Simulation summary

Within DFT (r2SCAN), Co₃MnTi₂ (R3̄m, rhombohedral) is found to have an energy of formation of -0.25 eV per atom.
Within hybrid DFT (HSE06), Ge3SiO8 (P3221) is found to have an energy of formation of -1.99 eV per atom.
Cs2Sc6GeTe8 (P-31m) was studied in r²SCAN+rVV10, where its energy of formation equals -1.39 eV per atom.
LaSc3O5 (Cmcm) was studied in DFT (r2SCAN), where its energy of formation equals -3.46 eV per atom.
Within DFT (r2SCAN), Pt2Hf7N6 (P63/mmc) is found to have an energy of formation of -1.65 eV per atom.
Within DFT (r2SCAN), Hf₂N₁₀Zr₇ (R3̄m, rhombohedral) is found to have an energy of formation of -1.79 eV per atom.
Within r²SCAN+rVV10, As₅B₄Ga (I4̄, tetragonal) is found to have an energy of formation of -0.09 eV per atom.
Within DFT (r2SCAN), As₄S₂Sc₅ (C2/m, monoclinic) is found to have an energy of formation of -1.59 eV per atom.
Be₂S₃Zn (Cc, monoclinic) was studied in DFT (r2SCAN), where its energy of formation equals -1.13 eV per atom.
Measurements on KF (Fm-3m) find a formation enthalpy of -567 kJ/mol (298.15 K, National Bureau of Standards evaluated thermochemical data). KF (P63/mmc) was studied in r²SCAN+rVV10, where its energy of formation equals -2.95 eV per atom.
Al₁₆La₃Nb₈Th (I4/mmm, tetragonal) was studied in DFT (r2SCAN), where its energy of formation equals -0.41 eV per atom.
Within DFT (r2SCAN), Ti8Al2SbN4 (Pmm2) (no spin) is found to have an energy of formation of -1.21 eV per atom.
Within DFT (r2SCAN), CuSbSe (Cm, monoclinic) is found to have an energy of formation of -0.14 eV per atom.
Within DFT (r2SCAN), Co₃FePt₂ (P4/mmm, tetragonal) is found to have an energy of formation of -0.14 eV per atom.
Within r²SCAN+rVV10, Sr3Pt2Sb2HI (R3m) is found to have an energy of formation of -1.16 eV per atom.
Within DFT (r2SCAN), Ag2ZnF4 (Pbca) is found to have an energy of formation of -1.76 eV per atom.